Q: What does PBE give for Ag3O4 (Fm-3m)?
A: The volume is 16.9 Å³/atom.
Experiment gives Ag3O4 (P21/c) a volume of 12.84 Å³/atom (diffraction).

Task: estimate the the learned potential PET-MAD (on structures that it relaxed and DFT didn't) result for NaPa(AsO4)2 (I-4, tetragonal) (ion: Na, by: vacancy).
Answer: migration barrier for Na by vacancies, by a learned potential 2.02 eV

Q: What does HSE06 give for RaB2O3F2 (P31m, trigonal)?
A: The volume is 11.6 Å³/atom.

Q: What does r2SCAN+U give for CsCl-type manganous oxide?
A: The density is 5.86 g/cm³ and the energy above competing phases is 505 meV/atom.
As measured, MnO (manganosite, Fm-3m) has a density of 5.365 g/cm³ (from cell volume).

Q: What does PBE give for Ni5Si3 (Pbam, orthorhombic)?
A: The density is 7.09 g/cm³, the cohesive energy is 5.16 eV/atom and the states at Fermi level is 0.55 per eV per atom.

Q: What does r2SCAN+U give for Rb4Cr2I7Br2 (Pm, monoclinic)?
A: The volume is 44.5 Å³/atom.

Q: What does vdW-DF3-opt2 give for NbSeSCl2 (P-1, triclinic)?
A: The net moment is 0.00 μB/atom.

Q: What does r2SCAN give for Mg2Rh3Pt (P4/mmm, tetragonal)?
A: The density is 10.37 g/cm³, the energy above competing phases is 98 meV/atom, the cohesive energy is 4.64 eV/atom and the states at Fermi level is 0.63 per eV per atom.

Q: What does r2SCAN give for ZrMnFe (Imma, orthorhombic)?
A: The energy of formation is -0.13 eV/atom.

Task: estimate the r2SCAN result for Li5CrS3 (P4/nmm, tetragonal).
Answer: net moment 0.00 μB/atom

Task: estimate the r2SCAN result for TiFeSi (P-62m, hexagonal).
Answer: bulk modulus 158 GPa

Q: What does r2SCAN+U+rVV10 give for Rb2MoBr6 (P4/mnc, tetragonal)?
A: The volume is 31.9 Å³/atom.

Task: estimate the PBE result for KSmTe2 (Fd-3m, cubic) (spin-unpolarized) (remark: 4f levels left out).
Answer: calculated least direct gap 1.19 eV

Task: estimate the PBE result for K3BS3 (P21/m).
Answer: density 1.91 g/cm³ and cohesive energy 3.62 eV/atom

Task: estimate the PBE result for CrCoB (Ima2, orthorhombic).
Answer: density 7.54 g/cm³, cohesive energy 5.41 eV/atom and states at Fermi level 0.94 per eV per atom

Task: estimate the PBE result for KCu2VSe4 (Ama2, orthorhombic).
Answer: volume 25.7 Å³/atom
Measurements on it find a volume of 24.37 Å³/atom (293 K, diffraction).

Q: What does r2SCAN give for UTi2N2 (P-3m1, trigonal)?
A: The density is 9.13 g/cm³, the energy above competing phases is 178 meV/atom, the cohesive energy is 6.27 eV/atom and the states at Fermi level is 0.60 per eV per atom.

Task: estimate the HSE06 result for LiSrVO4 (I-4).
Answer: calculated least direct gap 5.27 eV

Task: estimate the r2SCAN result for CaYNi4 (F-43m, cubic).
Answer: density 6.71 g/cm³, energy above competing phases 26 meV/atom, cohesive energy 4.38 eV/atom and states at Fermi level 0.96 per eV per atom

Task: estimate the G0W0 from r2SCAN result for Li6NbPS8 (F-43m, cubic).
Answer: calculated excess of the least direct gap over the band gap by G0W0, before the exciton 0.00 eV

Q: What does an independent-particle absorption spectrum (r2SCAN+rVV10, shifted to HSE06's gap) give for Ca2HfO4 (P21/c) (gap: HSE06, wavelength: 589, thickness: 500)?
A: The Abbe number is 43.5.

Task: estimate the r2SCAN result for Li2Zr3Ge3 (P6_3/mcm, hexagonal) (spin-unpolarized).
Answer: density 5.63 g/cm³, cohesive energy 4.61 eV/atom and states at Fermi level 0.21 per eV per atom

Task: estimate the PBE result for LiSr4As2Te (I4/mcm, tetragonal).
Answer: energy of formation -1.04 eV/atom

Task: estimate the r2SCAN result for NiAuBi2 (P-3m1, trigonal).
Answer: shear modulus 25.9 GPa and Young's modulus 71 GPa